Computed values

Within rev-vdW-DF2, S₈O [Pca2₁] (pressurized to 8 GPa) is found to have a volume per atom of 17.4 Å^3/atom. In experiments on S8O (Pca21) at ambient pressure, the volume is 23.66 Å³/atom (diffraction).
Within r²SCAN, In₃YN₄ [Pm-3m] is found to have a volume per atom of 13.2 Å^3/atom.
Within r²SCAN, B₂PSb [P3m1] is found to have a volume per atom of 14.8 Å^3/atom.
Within SevenNet-0 (machine-learned potential), Al5As3Se3 [Pmm2] (at 1 GPa) is found to have a volume per atom of 24.1 Å^3/atom.